First-principles data

zirconium titanium nitride ZrTi2N3 (P-3m1, No. 164) by DFT (PBEsol) → mean atomic volume 10.1 Å^3/atom
WFe2 (P63/mmc) by EAM (force field) → mean atomic volume 12.8 Å^3/atom
intermetallic TiW (Pm-3m, No. 221), +1.2% strain applied along the [111] axis by DFT (r2SCAN) → mean atomic volume 16.0 Å^3/atom
BaAl2HfO6 (R32), at 6 GPa by MACE-MPA-0 (machine-learned potential) → mean atomic volume 10.9 Å^3/atom
rock-salt GaN by GFN1-xTB (tight binding) → mean atomic volume 11.0 Å^3/atom [observed: GaN (P63mc): volume = 11.52 Å³/atom (diffraction)]
ruthenium lead silicide Ru4PbSi3 (R3, No. 146) by DFT (PBEsol) → mean atomic volume 14.4 Å^3/atom
lithium niobium sulfide Li3NbS4 (P-43m, No. 215), (001) biaxial strain, ε = +1.5% by PET-OMat-S (machine-learned potential) → mean atomic volume 29.0 Å^3/atom
trigonal Te, pressure: 1 GPa by PBE+D3(BJ) → mean atomic volume 31.2 Å^3/atom [observed: Te (P3221) at ambient pressure: volume = 33.77 Å³/atom (diffraction)]
indium fluoride In2F (P-3m1, No. 164) by PET-MAD-S 1.6 (machine-learned potential) → mean atomic volume 20.6 Å^3/atom
strontium calcium zinc phosphide SrCa3Zn2P4 (Amm2, No. 38) by PET-MAD-S 1.6 (machine-learned potential) → mean atomic volume 26.8 Å^3/atom
W2PtNi (Pmmm), +0.5% biaxial strain in the (001) plane by DFT (PBEsol) → mean atomic volume 14.2 Å^3/atom
titanium tin sulfide TiSnS4 (P3m1, No. 156), (0001) biaxial strain, ε = -1% by MACE-MPA-0+D3(BJ) (machine-learned potential) → mean atomic volume 20.3 Å^3/atom
lead palladium sulfide PbPdS2 (Imma, No. 74), pressure: 8 GPa by PW91 → mean atomic volume 19.7 Å^3/atom
gallium aluminum oxide GaAlO3 (R32, No. 155), (0001) biaxial strain, ε = +2% by MACE-MPA-0 (machine-learned potential) → mean atomic volume 9.6 Å^3/atom
Ni3Ag3Sn2 (Pm), +0.8% uniaxial strain along [100] by DFT (PBEsol) → mean atomic volume 15.4 Å^3/atom
FeNi3AgAl3 (P4mm) by WC → mean atomic volume 12.2 Å^3/atom
Cu2ZnSnSSe3 (Cm), +3% biaxial strain in the (001) plane by PBEsol+D3(BJ) → mean atomic volume 21.5 Å^3/atom
copper cadmium tin oxide Cu2CdSnO4 (P312, No. 149) by MACE-MPA-0 (machine-learned potential) → mean atomic volume 14.6 Å^3/atom
brookite TiO2 (Pbca) by Buckingham (force field) → mean atomic volume 10.6 Å^3/atom [observed: volume = 10.72 Å³/atom (diffraction)]
Y2TaNbO8 (Immm), at 20 GPa by DFT (PBE) → mean atomic volume 12.3 Å^3/atom
strontium zirconium titanium oxide Sr2ZrTiO6 (P4mm, No. 99) by SevenNet-l3i5 (machine-learned potential) → mean atomic volume 13.7 Å^3/atom
Ga2AlSb3 (P3m1), +0.8% biaxial strain in the (0001) plane by DFT (PBE) → mean atomic volume 30.5 Å^3/atom
intermetallic Ta2Mo3Co3 (Amm2, No. 38) by PET-OMat-S (machine-learned potential) → mean atomic volume 14.5 Å^3/atom
BC2N (P2221, No. 17), pressure: 2 GPa by PET-MAD-S 1.6+D3(BJ) (machine-learned potential) → mean atomic volume 5.8 Å^3/atom